In experiments on unstrained ZrTiO4 (zirconium titanate, Zr/Ti disordered, Pbcn), the highest zone-centre phonon is 790 cm⁻¹ (powder, Raman spectroscopy). ZrTiO4 (space group I-4m2) (+3% uniaxial strain along [001]) was studied in rigid-ion Morse (force field) (remark: without LO-TO splitting), where its highest optical phonon frequency at Γ equals 945 1/cm.
Within DFT-PBEsol, Zr₆CoAl₂ (space group P-62m, no. 189) (+1.5% [11-20] uniaxial strain) is found to have an average volume per atom of 20 Å³/atom.
Within PET-OMAD-S (machine-learned potential), Cu₂O (space group R-3m, no. 166) (+1.2% [1-100] uniaxial strain) is found to have a lowest optical phonon frequency at Γ (imaginary shown as negative) of 90.63 1/cm.
Within DFT-PBE, ZrTi₃O₈ (space group C222, no. 21) (+2% axial strain along [001] at fixed cross-section) is found to have a CBM effective mass of 0.70 m₀.
Within DFT-PBEsol, TiNi3Al2 (space group P-3m1) is found to have a lattice parameter along the a axis of 4.095 Å, a c of 5.021 Å, a density ρ of 6.330 g/cm3 and a mean NN distance of 2.494 Å.
Within r²SCAN+SOC, In₂Ga₃Sb₅ (space group C2, no. 5) (remark: without LO-TO splitting) is found to have a highest optical phonon frequency at Γ of 212 1/cm.
Within DFT-PBE, NaAlAsI (space group Fmmm) (+0.5% biaxial strain in the (010) plane) is found to have an average volume per atom of 28 Å³/atom.
Within rev-vdW-DF2, Sn₇CuO₈ (space group Cm, no. 8) is found to have an average nearest-neighbor distance at the 2-coordinate Cu site of 2.018 Å.